Calculated properties

Task: estimate the LDA result for BaCaSr4In2O2 (I4/mmm).
Answer: electronic DOS in a window of about ±0.4 eV centered on the Fermi energy 0.650 states/eV per atom

Task: estimate the BEEF-vdW result for CsCl-type RhIn (-3% biaxial strain in the (001) plane).
Answer: volume 17.2 Å3/atom
In experiments on unstrained RhIn (Pm-3m), the volume is 16.32 Å³/atom (diffraction).

Q: What does r2SCAN give for CaPbSe₂ (#166)?
A: The enthalpy of formation is -1.48 eV atom⁻¹.

Q: What does vdW-DF-C09 give for Ta₂Ni₃Ir (#166) (remark: doubtful: the average over energy may be far from the value at the Fermi level itself, and can even change the other way)?
A: The electronic DOS in a window of about ±0.2 eV centered on the Fermi energy is 1.066 states/eV per atom.

Task: estimate the PBEsol result for Bi2SiO5 (Cmc21).
Answer: ⟨ε∞⟩ 5.013 and long-wavelength refractive index n∞ averaged over polarisation directions 2.239

Q: What does HSE12 give for CsCl-type CaPd (#221)?
A: The volume is 22.2 Å3/atom.

Q: What does PBEsol give for CsNaZnO2 (C2/c)?
A: The B0 is 56 GPa.

Task: estimate the rVV10 result for Pb₄F₄I₃Br (#107).
Answer: volume 26.2 Å3/atom

Task: estimate the HISS result for Ca₃Cu₂ (#71) (remark: doubtful: it relaxed to a cell whose proportions differ from the given one's by over 8%).
Answer: volume 29.3 Å3/atom

Task: estimate the HSE12+SOC result for Sc2Si (P63/mmc).
Answer: volume 18.9 Å3/atom

Task: estimate the HSE06 result for Cd₂Sn₂S₃Se (#8).
Answer: volume 25.3 Å3/atom

Task: estimate the PET-OMat-S (machine-learned potential) result for GaAl₄P₄Bi (#160).
Answer: modulus of rigidity (Hill average) 35.28 GPa, VRH Young's modulus 90.02 GPa, C11 115.8 GPa, C12 43.45 GPa, C13 37.39 GPa and C33 135.1 GPa

Task: estimate the r2SCAN result for FePtNi₄ (#10).
Answer: electronic DOS in a window of about ±0.4 eV centered on the Fermi energy 0.803 states/eV per atom, near-EF spin polarization -65.37 %, highest phonon frequency at q = 0 for the cell used in the calculation 273.9 cm-1 and largest atomic spin magnetic moment 3.292 μB

Task: estimate the HSE06 result for CdCN₂ (cadmium carbodiimide) (#166) (+3% shear strain between [0001] and [11-20]).
Answer: calculated bandgap energy 3.57 eV

Task: estimate the SCAN result for B3 magnesium selenide (-1.5% biaxial strain in the (110) plane).
Answer: calculated bandgap energy 3.32 eV
Experimentally, unstrained MgSe (zincblende, F-43m) has a band gap of 4.0 eV.

Task: estimate the PBEsol result for Lu₄SnC₂Sb (#187) (on the lattice of Sc4SnC2Sb) (remark: without LO-TO splitting).
Answer: maximum zone-center phonon frequency (no LO-TO splitting) 572 cm-1

Q: What does PBEsol+D3(BJ) give for Au₂In₂Se₃S (#6) (remark: doubtful: it relaxed to a cell whose proportions differ from the given one's by over 8%)?
A: The lowest zone-center optical phonon frequency (negative if imaginary) is 34.02 cm-1.

Task: estimate the HSE12 result for ZrGe (Cmcm).
Answer: electronic DOS in a window of about ±0.2 eV centered on the Fermi energy 0.255 states/eV per atom and Fermi-surface average of vF 4.891 10⁵ m/s

Q: What does LDA give for Zr₂Co₂NiIr (#12)?
A: The electronic DOS in a window of about ±0.2 eV centered on the Fermi energy is 1.220 states/eV per atom.

Q: What does optB88-vdW give for WZn (P21/m)?
A: The electronic DOS in a window of about ±0.2 eV centered on the Fermi energy is 0.325 states/eV per atom.

Q: What does r²SCAN+D3(BJ)-ATM give for BiSbAlS4Br (Cm) (-2.4% biaxial strain in the (001) plane, other dimensions held)?
A: The strain-induced change in total energy is 10.54 meV per atom and the average in-plane normal stress (+ tensile, − compressive) is -3.152 GPa.

Q: What does rigid-ion Morse (force field) give for SrZrSi₂O₇ (#5) (-1% biaxial strain in the (001) plane)?
A: The strain-induced change in total energy is 1.612 meV per atom and the average in-plane normal stress (+ tensile, − compressive) is -1.975 GPa.

Task: estimate the r2SCAN result for HgZnTe2 (P-4m2).
Answer: volume 31.9 Å3/atom

Task: estimate the r2SCAN result for LiFeF₆ (#148) (remark: doubtful: two programs disagree under PBEsol).
Answer: largest atomic spin magnetic moment 2.387 μB